Simulation summary

1. rhombohedral AgLiNb2O6 (space group R3): PBE average volume per atom 12 Å3/atom
2. trigonal BiSb5Te6 (space group P3m1), +1.6% biaxial strain in the (0001) plane: PET-OMAD-S+D3(BJ) (machine-learned potential) average volume per atom 30 Å3/atom
3. CdHg2Zn3O6 (space group Cm), -1.5% biaxial strain in the (100) plane: PET-OMat-S (machine-learned potential) average volume per atom 15 Å3/atom
4. Zn3STe2 (space group C222), -2.4% biaxial strain in the (001) plane: Stillinger-Weber (force field) average volume per atom 25 Å3/atom
5. tetragonal Ba2ZrPbO6 (space group P4/mmm), +2% uniaxial strain along [001]: SevenNet-0 (machine-learned potential) average volume per atom 16 Å3/atom
6. antiferrodistortive strontium titanate: revPBE average volume per atom 12 Å3/atom; vs measured: volume 11.84 Å³/atom (diffraction)
7. rhombohedral Pt3NiAl4 (space group R3): LDA average volume per atom 14 Å3/atom
8. monoclinic Y2ZnZrO6 (space group P2_1/c): PBE average volume per atom 13 Å3/atom